Simulation summary

r2SCAN+rVV10 gives HoDy3Li4Te8 (R-3m, No. 166) an electron effective mass m* of 0.40 m0.
r2SCAN predicts that MnTiHf (Imma, No. 74) has a number of electrons in occupied 5d states per Hf atom of 3.1, a Hf 5d-band center vs. EF (occupied states) of -1.39 eV, a number of electrons in occupied 3d states per Ti atom of 3.0, a Ti 3d-band center vs. EF (occupied states) of -1.28 eV, a number of electrons in occupied 3d states per Mn atom of 5.7 and a Mn 3d-band center vs. EF (occupied states) of -2.39 eV.
r2SCAN predicts that Zn5CuPt4 (P4/mmm, No. 123) has a mean atoms-in-molecules (AIM) basin volume for Pt of 18.2 Å^3, a mean atoms-in-molecules (AIM) basin volume for Cu of 12.9 Å^3 and a mean atoms-in-molecules (AIM) basin volume for Zn of 10.5 Å^3.
r2SCAN predicts that FeCo4Al (C2/m) has an elastic modulus c11 of 302 GPa, an elastic modulus c12 of 144 GPa, an elastic modulus c13 of 110 GPa, an elastic modulus c22 of 257 GPa, an elastic modulus c23 of 141 GPa and an elastic modulus c33 of 275 GPa.
r2SCAN predicts that Sc6Ge2Te3S (C2/m, No. 12) has an E_f of -1.37 eV atom⁻¹.
r2SCAN+rVV10 predicts that C18H18AuN6NaO2S6 (P-1, No. 2) has an average Bader charge of S of 0.39 e.
GW (G0W0@r2SCAN) predicts that CoAg2Ba2O2Se2 (I4/mmm, No. 139) has a calculated band gap of 1.78 eV. In the lab, CoAg2Ba2O2Se2 (I4/mmm) shows a band gap of 1.49 eV (optical).
r2SCAN+rVV10 predicts that USc2Rb2S6 (C2/m, No. 12) has a conduction-band effective mass along a of 12 m0 and a me*[010] of 18 m0.
r2SCAN gives Cs2H2As2O7 (C2/c, No. 15) an E_f of -1.55 eV atom⁻¹.
r2SCAN predicts that Y5NbN6 (C2/m) has a mean ε2 over 800–2500 nm (interband only, no Drude term) of 5.4.
r2SCAN predicts that ordered Mg0.8Cd0.2S (P3m1, No. 156) has a non-SOC r2SCAN band gap of 2.70 eV.
r2SCAN predicts that PtRhMg4 (C2/m, No. 12) (remark: metallic, and in good metals electrons carry most of the heat) has a B/G of 1.67, a speed of longitudinal sound waves of 4.47 km/s, a shear wave velocity of 2.58 km/s, an average sound velocity of 2.86 km/s, a Debye temperature TD of 330 K and a glass limit of κ_lat of 0.80 W/(m·K).